CsTlCu2F4 (cesium thallium copper fluoride) (I222, no. 23) by PET-MAD-S 1.6+D3(BJ) (machine-learned potential) -> volume per atom 19.5 Å³ per atom
intermetallic Mn3FeNi4 (P2/m, no. 10) by PET-OMat-S (machine-learned potential) -> volume per atom 12.0 Å³ per atom
Hf2C (hafnium carbide) (P-3m1, no. 164) by HSE -> density of states within about 0.2 eV of the Fermi energy 0.500 states/eV per atom, average vF 4.222 10⁵ m/s
Sc3InAl2N6 (scandium indium aluminum nitride) (Amm2, no. 38), +1.2% uniaxial strain along [010] by HSE -> distance from N to its farthest first-shell neighbor 2.344 Å, average transverse strain -0.301 %
AgCrP2S6 (P2/c, no. 13), -2.4% uniaxial strain along [001] by rev-vdW-DF2 (remark: not the ground state) -> orientationally averaged effective hole mass (harmonic average) 1.829 m_e, maximum site-projected spin moment 2.783 μ_B, E(ε) − E(0) 3.638 meV atom⁻¹, σ (uniaxial, tension positive) -2.352 GPa
SiO2 (P21/c), -2.25% biaxial strain in the (100) plane, other dimensions held by r²SCAN -> lowest zone-center optical phonon frequency (negative if imaginary) 26.94 cm^-1
intermetallic ZrRuCoGa (F-43m, no. 216) by optPBE-vdW -> volume per atom 14.9 Å³ per atom
intermetallic TiZn2Al5 (C2/m, no. 12) by r²SCAN -> density of states within about 0.2 eV of the Fermi energy 0.305 states/eV per atom
Ca2SbH (P4/nmm) by PET-OMat-S (machine-learned potential) -> shear modulus (VRH average) 30.06 GPa, VRH Young's modulus 72.44 GPa, second-order elastic constant C11 72.87 GPa, second-order elastic constant C12 27.08 GPa, second-order elastic constant C13 15.58 GPa, second-order elastic constant C33 108.5 GPa
CsCl-type CoSi by vdW-DF-cx -> net magnetization 0.22 μB/atom
Co2B (cobalt boride) (Pnma, no. 62) by GGA-PBEsol -> net magnetization 0.44 μB/atom [experiment: Co2B (I4/mcm): net moment 0.54 μB/atom (at a low temperature, by magnetometry, on a single crystal)]
C20H19NO4 (P-1, no. 2) by TASK (remark: doubtful) -> orientationally averaged effective hole mass (harmonic average) 5.179 m_e
ZrCo2Sb2 (zirconium cobalt antimonide) (P-3m1, no. 164), at 1.5 GPa by r²SCAN -> density of states within about 0.2 eV of the Fermi energy 0.696 states/eV per atom
1T-NbSe2 (P-3m1), +1.5% shear strain between [0001] and [11-20] by GFN1-xTB (tight binding) -> density of states within about 0.2 eV of the Fermi energy 1.211 states/eV per atom, average vF 2.051 10⁵ m/s, E(ε) − E(0) 0.518 meV atom⁻¹, stress in shear 0.622 GPa
WZrTe4 (tungsten zirconium telluride) (Cmm2, no. 35) by OFR2 -> density of states within about 0.2 eV of the Fermi energy 0.533 states/eV per atom
Nb3Au4 (I4/mmm) by GGA-PBEsol -> volume per atom 17.1 Å³ per atom